First-principles data

Compound	Space group	Method	V/N [Å3/atom]	observed
LiSbTeO6	P312	vdW-DF-cx	12.3	-
YbNiN	P42/mmc	r²SCAN	13.9	-
TlBF4	I41/amd	HSE06	16.2	TlBF4 (Pnma): volume 16.96 Å³/atom (diffraction)
NaPbBiSe3	Pm	r²SCAN+rVV10	27.3	-